orthorhombic MgZn$_{3}$S$_{3}$Se in Amm2 (-1% (001) biaxial strain) was studied in hybrid DFT (HSE06), where its computed VBM–CBM gap equals 3.09 eV.
Within PBEsol0, monoclinic Ag$_{2}$Sc$_{2}$S$_{3}$Se in C2 (+1% (001) biaxial strain) is found to have a computed VBM–CBM gap of 3.34 eV.
hexagonal MnFe$_{3}$ in P6$_{3}$/mmc was studied in hybrid DFT (HSE06), where its computed VBM–CBM gap equals 0.00 eV.
monoclinic SnPt$_{3}$S$_{8}$ in C2/m was studied in HSE06+D3(BJ), where its computed VBM–CBM gap equals 1.10 eV.
Ti6In2O in Fm-3m was studied in TPSSh (remark: doubtful), where its computed VBM–CBM gap equals 0.47 eV.
rock-salt AlAs was studied in HSE03, where its computed VBM–CBM gap equals 0.00 eV. In experiments on AlAs (phase not stated), the band gap is 2.2 eV (at 0 or 4 K).
Within DFT-LDA, trigonal V$_{5}$WC$_{3}$ in P3m1 (lattice fixed to that of Nb$_{5}$WC$_{3}$) is found to have a computed VBM–CBM gap of 0.00 eV.
rock-salt NaF in Fm-3m (+1.5% biaxial strain in the (111) plane) was studied in HSEsol, where its computed VBM–CBM gap equals 8.39 eV. As measured, unstrained NaF (Fm-3m) has a band gap of 11.5 eV (approximate).
cubic IrSb$_{2}$ in Fm$\bar{3}$m was studied in hybrid DFT (HSE06), where its computed VBM–CBM gap equals 0.00 eV. Experimentally, IrSb2 (P21/c) has a band gap of 0.98 eV (polycrystal, from high-temperature transport measurements).
rhombohedral Co$_{3}$IrSb$_{4}$Te$_{4}$ in R3 was studied in hybrid DFT (HSE06), where its computed VBM–CBM gap equals 0.90 eV.
tetragonal CaCo$_{2}$Ge$_{2}$ in I4/mmm was studied in HSEsol, where its computed VBM–CBM gap equals 0.00 eV.
Within QSGW, hexagonal BaBr$_{2}$ in P$\bar{6}$2m (-1.5% axial strain in the [1$\bar{1}$00] direction) is found to have a computed VBM–CBM gap of 6.65 eV.
Within GW (G0W0@r2SCAN), tetragonal In$_{4}$AlP$_{5}$ in I$\bar{4}$m2 is found to have a computed VBM–CBM gap of 1.77 eV. When Al0.2In0.8P (P63mc) is measured, the band gap is 1.8 eV (nanostructure, 300 K, broad cathodoluminescence peak assigned to the shell).
delafossite AgAlO$_{2}$ in R$\bar{3}$m (P = 3 GPa) was studied in hybrid DFT (HSE06), where its computed VBM–CBM gap equals 2.88 eV. In experiments on AgAlO2 (3-layer polytype, R-3m) at ambient pressure, the band gap is 3.2 eV (powder, diffuse reflectance).
Within hybrid DFT (HSE06), Pt8NiPd in P4/m (+1.6% biaxial strain in the (001) plane, other dimensions held) is found to have a computed VBM–CBM gap of 0.00 eV.
Within r2SCAN+SOC, In2GaAlSb3As in P1 is found to have a computed VBM–CBM gap of 0.34 eV.